{"formula": "hafnium ditelluride (HfTe2)", "sg": "P-3m1, No. 164", "xc": "LDA", "remark": "without LO-TO splitting", "ω_max(Γ) [1/cm]": 187}
{"formula": "α-quartz BeF2", "sg": "P3121", "case": "+1.5% biaxial strain in the (0001) plane, other dimensions held", "xc": "PBEsol", "remark": "without LO-TO splitting", "ω_max(Γ) [1/cm]": 852}
{"formula": "1T-titanium diselenide", "case": "biaxial ε∥ = -1.6%, (0001) plane", "xc": "r²SCAN+rVV10", "remark": "without LO-TO splitting", "ω_max(Γ) [1/cm]": 316}
{"formula": "PbSrHf2O6", "sg": "Fm-3m, No. 225", "xc": "SevenNet-l3i5+D3(BJ) (machine-learned potential)", "remark": "without LO-TO splitting", "ω_max(Γ) [1/cm]": 841}
{"formula": "AsPSe3", "sg": "C2/m, No. 12", "xc": "optB88-vdW", "remark": "without LO-TO splitting", "ω_max(Γ) [1/cm]": 321}
{"formula": "GeSi3", "sg": "P3m1, No. 156", "case": "-0.8% uniaxial deformation along [0001]", "xc": "MACE-MPA-0 (machine-learned potential)", "remark": "without LO-TO splitting", "ω_max(Γ) [1/cm]": 401, "measured": "Si0.75Ge0.25 (diamond-type random alloy, Fd-3m): highest zone-centre phonon = 502 cm⁻¹ (film, 300 K, Raman scattering)"}
{"formula": "Cd2ZnCl6", "case": "sheet, +3.6% biaxial strain in its plane", "xc": "WC", "remark": "without LO-TO splitting", "ω_max(Γ) [1/cm]": 244}
{"formula": "LiMg", "sg": "P-6m2, No. 187", "case": "biaxial ε∥ = +0.75%, (10-10) plane", "xc": "PBE", "remark": "without LO-TO splitting", "ω_max(Γ) [1/cm]": 298}